Computed values

formula, symmetry, theory, result, experimental value
Dy2Tl(103) slab, "Pmmn, orthorhombic", r2SCAN meta-GGA, work function φ 3.51 eV, -
LaGaBiSb, "C2221, orthorhombic", r2SCAN meta-GGA, volume per atom 29.1 A^3/atom, -
Sb8Te9, "R-3m, rhombohedral", Boltzmann equation in r²SCAN+rVV10, "Wigner coherence term as a fraction of the total lattice thermal conductivity at 300 K (r2SCAN, Boltzmann transport) 19.98 %; mean fractional phonon linewidth ⟨Γ/ω⟩ at T = 300 K from vdW-corrected r²SCAN 3.0 %", -
GeSi3O8, P3221, HSE06 hybrid DFT, calculated smallest direct gap 6.99 eV; ρ 2.97 g/cm³; energy above the convex hull of competing phases 16 meV per atom, -
Bi3ScS6, "P21/m, monoclinic", r²SCAN+rVV10, formation energy per atom -0.85 eV/atom, -
zircon-type CeSiO4, -, r²SCAN0, volume per atom 12.4 A^3/atom, volume = 12.49 Å³/atom (diffraction)
BaOsSi, P4/nmm, optB86b-vdW, volume per atom 25.0 A^3/atom, -
Y9AlGe3S21, "R3, rhombohedral", r2SCAN meta-GGA, bulk modulus K 66 GPa, -